Calculated properties

Formula	Space group	Case	Method	Remark	Result	observed
ordered Sb2S1.5Te1.5	Cm	-	PET-OMat-S (machine-learned potential)	doubtful: it includes the strain energy of another functional's geometry	formation energy -0.1 eV/atom	-
double perovskite Cs2AgInBr6	-	at 6 GPa	GGA-PBEsol	without LO-TO splitting	highest zone-center phonon frequency 234 cm-1	-
Hf3S4Se2	P-3m1	+1.5% shear, axes [0001] and [1-100]	HSEsol	-	calculated band gap 0.7 eV	-
magnesite (MgCO3)	R-3c	-	GGA-PBEsol	-	mean electron effective mass 1.14 m_e	-
Fe2PtPdNi4	Pmmm	-	MACE-MPA-0 (machine-learned potential)	-	volume 12 Å³/atom	-
In3P2Sb	P3m1	-	AM05	-	volume 29 Å³/atom	-
wurtzite AlSb	P63mc	-	GGA-PBE	-	volume 30 Å³/atom	AlSb (F-43m): volume = 28.86 Å³/atom (diffraction)
K2Hg2BiSb	P-6m2	-	GGA-PBEsol	-	lowest optical phonon at the zone centre (negative if imaginary) -37.62 cm⁻¹	-
InSbS4	Cmmm	-	PBE+D3(BJ)	doubtful	density of states within about 0.2 eV of the Fermi level 0.249 states/eV per atom	-
ordered Sn0.5Ge0.5	P63mc	-	PET-OMat-S (machine-learned potential)	-	energy relative to the I-4m2 structure -129.8 meV/atom	-
TaMo3S8	Imm2	(010) in-plane biaxial strain of +4.5%	r²SCAN+D3(BJ)	-	calculated band gap 0.0 eV	-
ordered Zr0.5Ti0.5Se2	-	2D form	PBE+SOC	doubtful	density of states within about 0.2 eV of the Fermi level 0.166 states/eV per atom	-
In4SeS3	P1	-	PBE+D3(BJ)	-	transverse speed of sound in a polycrystal 1.891 km/s; elastic Debye temperature 217.4 K	-
KNa2Cl3	Immm	+1% uniaxial strain along [100]	AM05	-	energy relative to the unstrained cell 0.234 meV/atom; uniaxial stress, positive in tension 0.284 GPa	-
ordered Ga0.5Al0.5Ni	Fm-3m	-	GGA-PBE	without LO-TO splitting	highest zone-center phonon frequency 293 cm-1	-
MgGeN2	P3m1	-	GGA-PBE	-	bulk modulus 128 GPa	-